Task: estimate the optB86b-vdW result for rock-salt CaS (Fm-3m) (remark: without LO-TO splitting).
Answer: maximum zone-center phonon frequency (no LO-TO splitting) 232 cm⁻¹
In experiments on it, the highest zone-centre phonon is 232 cm⁻¹ (infrared spectroscopy).

Q: What does RPBE give for perovskite KMgF3 (remark: without LO-TO splitting)?
A: The maximum zone-center phonon frequency (no LO-TO splitting) is 370 cm⁻¹.
In experiments on it, the highest zone-centre phonon is 456.7 cm⁻¹ (single crystal, infrared reflectivity at room temperature).

Task: estimate the r²SCANh result for CsCl-type CsBr (remark: without LO-TO splitting).
Answer: maximum zone-center phonon frequency (no LO-TO splitting) 69 cm⁻¹
Experiment gives CsBr (Pm-3m) a highest zone-centre phonon of 76.39 cm⁻¹ (measured phonon dispersion).

Task: estimate the r²SCAN+D4 result for EuPd2Si2 (I4/mmm) (remark: without LO-TO splitting).
Answer: maximum zone-center phonon frequency (no LO-TO splitting) 364 cm⁻¹
Experimentally, EuPd2Si2 (I4/mmm) has a highest zone-centre phonon of 339 cm⁻¹ (tetragonal ThCr2Si2-type, single crystal, 300 K, Raman scattering).